Crystal & Space group & Case & experiment & Functional & Remark & Result \\
\hline
cubic YCuO3 & Pm-3m, cubic & - & - & RPA@r2SCAN & doubtful: it includes the strain energy of another functional's geometry & formation energy -1.99 eV per atom \\
rhombohedral Ti3MoC3N & R3m, rhombohedral & - & - & r2SCAN meta-GGA & - & formation energy -1.05 eV per atom \\
Fe9Al2Si & P-3m1 & - & - & HSE06 hybrid DFT & - & formation energy -0.17 eV per atom \\
rhombohedral Sc2InTe & R-3m, rhombohedral & - & - & HSEsol & without LO-TO splitting & highest zone-center phonon frequency 249 cm⁻¹ \\
tetragonal Cs4CrS4 & I-42m, tetragonal & - & - & HSE06 hybrid DFT & - & net magnetic moment 0.22 μB per atom \\
trigonal AgAuNiBi & P3m1, trigonal & - & - & GGA-PBEsol & - & density of states within about 0.2 eV of the Fermi level 0.440 states/eV per atom; mean Fermi velocity 6.167 10⁵ m/s \\
tetragonal CaNi2Sb2 & I4/mmm, tetragonal & - & - & PET-OMat-S (machine-learned potential) & - & formation energy -0.47 eV per atom \\
Ca3Ti2O7 & Cmc21 & +1.5% biaxial strain in the (001) plane & unstrained Ca3Ti2O7 (Cmc21): band gap = 3.94 eV (single crystal, 300 K, optical absorption) & HSE06 hybrid DFT & - & computed smallest direct gap 3.956 eV \\
AgGaTe2 & I-42d & +0.5% biaxial strain in the (001) plane & unstrained AgGaTe2 (chalcopyrite, I-42d): a = 6.301, c = 11.96 Å (298 K), density = 6.05 g/cm³ (X-ray) & HSE06 hybrid DFT & - & lattice constant a 6.407 Å; lattice constant c 12.07 Å; density 5.803 g/cm³; mean distance to the nearest neighbour 2.684 Å; shortest distance from Te to its first shell of neighbours 2.644 Å; longest distance from Te to its first shell of neighbours 2.803 Å \\
triclinic C11H6ClO3P & P-1, triclinic & pressure: 3 GPa & - & rVV10 & - & lowest optical phonon at the zone centre (negative if imaginary) 52.87 cm⁻¹ \\
monoclinic C18H10Cl2O2Se2 & P2_1/c, monoclinic & - & - & rVV10 & - & volume 11.3 Å³ per atom \\
Cu2HgSiS2TeSe & P1 & -4.5% biaxial strain in the (001) plane & - & r2SCANh & - & computed smallest direct gap 1.434 eV \\